Simulation summary

[PBEsol] In2GaBTe6 (#187): volume = 29.2 Å³ per atom
[r²SCAN] SnSiO4 (#164): volume = 21.7 Å³ per atom
[RPBE] Ru11Rh (#25): volume = 14.0 Å³ per atom
[PET-OMat-S (machine-learned potential)] Pb6SeS5 (#12), biaxial ε∥ = -1.5%, (010) plane: volume = 27.1 Å³ per atom
[PBEsol] ZrTaNb2N4 (Pmm2), +2.4% biaxial strain in the (001) plane: volume = 11.1 Å³ per atom
[r²SCAN] CsAsI4 (Cmmm): volume = 50.4 Å³ per atom
[r²SCAN] NaLaZr2O6 (#51), biaxial ε∥ = +3.6%, (010) plane: volume = 14.2 Å³ per atom
[vdW-DF-cx] cubic BaTiO3 (Pm-3m), -0.5% uniaxial strain along [110]: volume = 12.6 Å³ per atom [measured: unstrained BaTiO3 (Pm-3m): volume = 12.86 Å³/atom (diffraction)]
[PBEsol] Hf3TiC4 (#47), biaxial ε∥ = -1%, (001) plane: volume = 11.5 Å³ per atom
[PBEsol] orthorhombic tridymite (SiO2) (C2221): volume = 15.4 Å³ per atom [measured: volume = 15.08 Å³/atom (diffraction)]
[PET-OMAD-S+D3(BJ) (machine-learned potential)] Lu2InGaSe6 (#187): volume = 25.4 Å³ per atom
[MACE-MPA-0 (machine-learned potential)] carbon dioxide (#9): volume = 8.3 Å³ per atom [measured: CO2 (Pa-3): volume = 14.82 Å³/atom (150 K, diffraction)]
[SevenNet-0 (machine-learned potential)] Cs2Pb2BrCl5 (#139): volume = 38.7 Å³ per atom
[PBEsol] Ba2ZrTaO6 (P4/mmm), -2% uniaxial strain along [100]: volume = 13.9 Å³ per atom
[PET-OMAD-S (machine-learned potential)] silver copper sulfide (#63), -2.4% [100] uniaxial strain: volume = 17.6 Å³ per atom [measured: unstrained AgCuS (Cmcm): volume = 18.00 Å³/atom (diffraction)]
[PBE] FeNiB2 (#38), -1.5% [100] uniaxial strain: volume = 8.0 Å³ per atom